Computed values

Q: What does hybrid DFT (HSE06) give for Na substituting for Ca in CaIn2Ge2 (space group P-3m1) (1 in 6)?
A: The ΔE_sub is 1.4 eV.

Q: What does DFT (r2SCAN) give for VCo2Ni (space group R-3m) (remark: doubtful)?
A: The magnetization M is 0.3 μB/atom.

Task: estimate the WC result for a substitutional Zn impurity at the Ta site in cubic double perovskite strontium aluminum tantalate (1 out of 4) (remark: doubtful).
Answer: net spin magnetic moment per cell 2.981 μB

Task: estimate the hybrid DFT (HSE06) result for K8Au2TeCl5 (space group Fmm2) (two solute atoms near each other).
Answer: calculated widest band gap in the vicinity of the Fermi level 2.317 eV and calculated electronic gap between occupied and empty levels 2.317 eV

Task: estimate the r2SCAN+D4 result for neutral Cd on the Te site (site 3 of 6) in MgCd2Zn3Te6 (space group Pmm2) (24-atom supercell, referenced to the pure elements).
Answer: defect formation enthalpy ΔH_f 3.6 eV

Q: What does DFT-PBEsol give for a neutral In vacancy (site 5 of 5) in In5GaP4Sb2 (space group P3m1) (36-atom cell) (remark: doubtful: the moment doesn't fit the electron count, so bands are partly filled on this k-mesh)?
A: The net spin magnetic moment per cell is 0.555 μB and the maximum local spin moment is 0.139 μB.

Task: estimate the DFT-PBEsol result for CoNiSi (space group Pnma).
Answer: calculated band gap E_g 0.0 eV

Q: What does DFT (LDA) give for the (100) MgZrRh surface (space group Pnma) (thickness t = 11.1 Å) (remark: doubtful: it includes the strain energy of another functional's geometry)?
A: The surface energy is 2.1 J/m².

Q: What does PET-OMat-S (machine-learned potential) give for neutral W on the Ru site (next to 8 Ru, 2 Ta and 2 W) in TaWRu6 (space group P4/mmm) (32-atom supercell, referenced to the pure elements)?
A: The defect formation enthalpy ΔH_f is 0.5 eV.

Q: What does DFT (r2SCAN) give for the (11-20) surface of IrCo3Ni2 (space group P3m1) (6.4 Å film) (remark: doubtful: it includes the strain energy of another functional's geometry)?
A: The surface energy is 2.4 J/m².

Task: estimate the DFT (r2SCAN) result for a two-dimensional structure of CoPtSe4.
Answer: vacuum work function 5.8 eV

Q: What does DFT (LDA) give for a neutral Br vacancy (site 2 of 2) in titanium dibromide (TiBr2) (space group C2/m) (supercell of 36 atoms)?
A: The calculated electronic gap between occupied and empty levels is 0.081 eV.

Task: estimate the r2SCAN+rVV10 result for Zr2Ni3Sn2 (space group R3m).
Answer: electronic density of states near the Fermi level (within about 0.2 eV) 0.443 states/eV per atom

Task: estimate the mBEEF result for a neutral Br-on-Bi antisite in BaCaBiBr (space group R-3m) (32-atom cell, from the pure elements) (remark: doubtful: it includes the strain energy of another functional's geometry).
Answer: defect formation enthalpy ΔH_f 0.5 eV

Q: What does hybrid DFT (HSE06) give for a neutral Ni vacancy in Ni2VPO7 (space group Cm) (33-atom cell, from the pure elements)?
A: The defect formation enthalpy ΔH_f is 5.7 eV.

Task: estimate the DFT (r2SCAN) result for the (100) Cs2NiCl5 surface (space group I4mm) (thickness t = 10.8 Å).
Answer: magnetization M 0.1 μB/atom

Q: What does DFT (r2SCAN) give for a film, in (10-10) orientation, of Y2Pt4InAl (approx. thickness 8 Å, Co instead of the outermost Pt) (remark: doubtful)?
A: The vacuum work function is 3.5 eV.

Task: estimate the HSEsol+SOC result for the (001) surface of LaIrGe (space group P213) (9.7 Å film).
Answer: electronic density of states near the Fermi level (within about 0.2 eV) 0.460 states/eV per atom

Q: What does DFT-PBEsol give for the (101) LaZnPO surface (space group P4/nmm) (thickness t = 7.3 Å)?
A: The IP is 2.9 eV.

Task: estimate the mBEEF result for a film, in (110) orientation, of iron tetraphosphide (FeP4) (thickness: approx. 9 Å).
Answer: IP 5.8 eV

Q: What does DFT (r2SCAN) give for a substitutional Zr impurity at the La site (site 1 of 2) in La6PtSe5 (space group C2/m) (1 out of 18)?
A: The ΔE_sub is 2.1 eV.

Q: What does SCAN0 give for AgHg2InSeS3 (space group Cm) (remark: doubtful: it includes the strain energy of another functional's geometry)?
A: The mixing energy relative to AgHg2InS4 and AgHg2InSe4 in the I-42m structure is 2.087 meV per atom.

Q: What does DFT-PBEsol give for La2CuAuIn6 (space group Amm2)?
A: The electronic density of states near the Fermi level (within about 0.4 eV) is 0.351 states/eV per atom, the Voigt–Reuss–Hill shear modulus is 27.78 GPa, the Hill Young's modulus E_H is 73.96 GPa, the highest Γ-point phonon frequency of the simulation cell is 230.0 cm^-1, the mixing energy relative to LaCuIn3 and LaAuIn3 in the I4mm structure is 2.163 meV per atom and the Poisson's ratio from the Hill-averaged bulk and shear moduli is 0.331.

Q: What does DFT (r2SCAN) give for Ga substituting for Si in Ge4Si (space group C2/m) (16.7% Ga)?
A: The lattice parameter a is 13.20 angstrom, the unit-cell parameter b is 3.980 angstrom, the cell parameter along the c axis is 9.740 angstrom, the mean distance between the dopant and its 4 nearest neighbours is 2.424 angstrom and the lattice volume change on a per-atom basis is 0.465 %.

Task: estimate the DFT (r2SCAN) result for Zr6CN5 (space group C2/m).
Answer: enthalpy of formation -1.9 eV atom⁻¹

Q: What does hybrid DFT (HSE06) give for a substitutional Hf impurity at the vanadium site in zircon-type scandium vanadate (space group I41/amd) (1 out of 8)?
A: The calculated widest band gap in the vicinity of the Fermi level is 3.717 eV, the calculated electronic gap between occupied and empty levels is 0.416 eV, the net spin magnetic moment per cell is 1 μB and the maximum local spin moment is 0.202 μB.
Experimentally, undoped ScVO4 (I41/amd) has an optical gap of 3.49 eV (77 K, lowest band of the luminescence excitation spectrum).

Task: estimate the rev-vdW-DF2 result for TiNbAlC (space group P-3m1).
Answer: electronic density of states near the Fermi level (within about 0.4 eV) 0.346 states/eV per atom

Q: What does PET-OMat-S (machine-learned potential) give for HfTiTa2Ge2 (space group I4mm) (remark: without LO-TO splitting)?
A: The highest-frequency Γ mode without LO–TO splitting is 237 cm^-1.

Q: What does r2SCAN+D3(BJ)-ATM give for gold (Au) (space group Im-3m)?
A: The electronic density of states near the Fermi level (within about 0.4 eV) is 0.265 states/eV per atom.

Q: What does DFT-PBEsol give for Sc4Hf4Co3IrCu4 (space group P-43m)?
A: The electronic density of states near the Fermi level (within about 0.4 eV) is 0.758 states/eV per atom and the mixing energy relative to ScHfIrCu and ScHfCoCu in the F-43m structure is 1.211 meV per atom.

Q: What does MACE-MPA-0 (machine-learned potential) give for TaAl6 (space group I4/mmm)?
A: The Voigt–Reuss–Hill shear modulus is 28.41 GPa, the Hill Young's modulus E_H is 78.14 GPa, the C11 is 167.9 GPa, the C12 is 79.28 GPa, the C13 is 74.91 GPa and the C33 is 149.3 GPa.

Task: estimate the HISS+SOC result for the (010) CsNa2H2F surface (space group Immm) (thickness t = 9.2 Å).
Answer: IP 4.9 eV